We ran SCAN on CdCrSi (cadmium chromium silicide) (C2, #5) and found that its net magnetic moment μ is 0.51 μB per atom.

We ran PET-OMat-S+D3(BJ) (machine-learned potential) on Ag2BiAsS4 (C2/m) and found that its wavenumber of the lowest-lying optical phonon at the Brillouin zone centre (negative if imaginary) is -146.9 cm⁻¹.

When HfZr2S5Se (P3m1) is calculated with PET-OMat-S+D3(BJ) (machine-learned potential), the E_form is -1.63 eV/atom.

We ran DFT-PBE on ordered Sn0.75Ge0.25O2 (I-42m, #121) (cell parameters taken from Zr3GeO8) and found that its mean NN distance is 1.960 angstrom.

We ran DFT-PBEsol on intermetallic MoAg (Pm-3m, #221) and found that its average DOS within approximately ±0.2 eV of the Fermi level is 1.403 states/eV per atom.

When GeSb2S4 (R3m, #160) ((0001) in-plane biaxial strain of -2.4%, no out-of-plane cell relaxation) is calculated with rev-vdW-DF2, the total energy per atom referenced to zero strain is 11.14 meV/atom and the ⟨σ∥⟩ (tension positive) is -3.258 GPa.

When ZnGe2O5 (Cmcm, #63) is calculated with rigid-ion Morse (force field), the G_VRH is 89.54 GPa, the modulus of elasticity (Hill average) is 232.3 GPa, the Poisson's ratio (Voigt–Reuss–Hill average) is 0.297, the speed of sound (longitudinal, polycrystalline) is 7.399 km/s, the polycrystalline shear wave velocity is 3.973 km/s and the ΘD (elastic) is 600.6 K.

We ran GFN1-xTB (tight binding) on hexagonal BN (uniaxial [1-100] strain of +1.5%, laterally clamped) and found that its computed smallest direct gap is 3.290 eV. When BN (hexagonal (h-BN), P63/mmc) is measured, the smallest direct gap is 6.45 eV (film, doped, 300 K, photocurrent excitation spectroscopy).